At the MS2 level, Ba2CaTaO6 (space group C2/m, monoclinic) (remark: doubtful: it includes the strain energy of another functional's geometry) shows a formation energy of -2.96 eV per atom.
At the LDA level, CrPt5 (space group P4/mmm, tetragonal) ((001) in-plane biaxial strain of +1%) (remark: doubtful) shows a net magnetic moment of 0.00 μB per atom.
At the SOGGA level, CaCu2GeSe4 (space group I-4) shows a median energy of the optical transitions of 2.888 eV.
At the MACE-MPA-0 (machine-learned potential) level, La2Co2PbGe3Si2 (space group Iba2) shows a transverse speed of sound in a polycrystal of 2.362 km/s and an elastic Debye temperature of 291.6 K.
According to DD-RSH-CAM, KSrAs (space group P4/nmm, tetragonal) has a calculated band gap of 1.72 eV.
According to r2SCAN+D3(BJ), Ti2Se3Te (space group P-6m2, hexagonal) (uniaxial [0001] strain of +1.2%) has a mean transverse strain of -0.130 %.
At the HSE12s level, EuCd (space group Pnma) (remark: doubtful: it relaxed to a cell whose proportions differ from the given one's by over 8%) shows a calculated band gap of 0.00 eV.
According to r²SCAN, InSn3 (space group I-42d, tetragonal) has a formation energy of 0.09 eV per atom.
At the r²SCAN level, Mg2Cd2Se3Te (space group C2) shows a calculated smallest direct gap of 1.976 eV.
According to PET-OMat-S (machine-learned potential), MnCr2TiSe6 (space group R3, rhombohedral) has a lowest optical phonon at the zone centre (negative if imaginary) of 77.75 cm⁻¹.
According to HSE12s, cubic TiS2 (space group Fd-3m) (+3.38% shear strain between [001] and [110]) has a calculated band gap of 0.19 eV. Measurements on unstrained TiS2 (1T, P-3m1) find a band gap of 0.17 eV.
At the TASK level, Na2O (space group Fd-3m, cubic) ((111) in-plane biaxial strain of -1%) shows a calculated smallest direct gap of 2.912 eV.
At the HSE06 level, Zr2PdMn3Al2 (space group P3m1) (spins ferromagnetic) shows a calculated band gap of 0.00 eV.
According to PBEsol, Al3In3P2As3Sb (space group Pmm2) has a formation energy of -0.27 eV per atom.
At the SCAN level, Mn4CdGaC2 (space group P-6m2, hexagonal) shows a net magnetic moment of 1.27 μB per atom.
At the PBEsol level, Ti2CrN3 (space group I4/mmm) (-2.25% biaxial strain in the (001) plane) shows a calculated band gap of 0.00 eV.
At the WC level, Sc2SbS (space group R-3m, rhombohedral) (with the lattice vectors of Sc2BiS) shows a density of states within about 0.2 eV of the Fermi level of 0.501 states/eV per atom and a mean Fermi velocity of 4.442 10⁵ m/s.
According to HSE06, H4MnSb3NS6 (space group R3, rhombohedral) has a calculated band gap of 2.30 eV.
According to HSEsol, Pd5Ni (space group P-62m) (remark: doubtful: the run may have ended in a false, metastable or unconverged electronic or spin state) has a density of states within about 0.2 eV of the Fermi level of 0.616 states/eV per atom and a spin polarisation near the Fermi level of -67.23 %.
According to PBEsol, Y2NOCl (space group P3m1, trigonal) has a shear modulus (Hill average) of 38.49 GPa, a Young's modulus (Hill average) of 100.3 GPa, an elastic constant C11 of 175.1 GPa, an elastic constant C12 of 99.14 GPa and an elastic constant C13 of 39.02 GPa.
At the TASK level, ScCuPb (space group P-62m, hexagonal) ((10-10) in-plane biaxial strain of +0.8%) shows a density of states within about 0.2 eV of the Fermi level of 0.165 states/eV per atom.
At the PBEsol level, U2Rh2Sn (space group P4/mbm) shows a spin polarisation near the Fermi level of 60.96 % and a largest spin moment on one atom of 1.055 μB. Experiment gives U2Rh2Sn (P4/mbm) an ordered moment of 0.5 μB (single crystal, for U, single-crystal neutron diffraction).
At the PBEsol+DMFT level, HfNi6As (space group P4/mmm, tetragonal) shows a largest lasting moment of a d shell in the paramagnet of 0.069 μB, a largest instantaneous moment of a d shell of 1.014 μB and a mass enhancement of the quasiparticles of 1.374.
At the rVV10 level, C5H12Cl2N4OZn (space group P-1) (at 6 GPa) (remark: doubtful: two programs disagree under rVV10) shows a hole mass (harmonic mean over directions) of 4.837 m_e.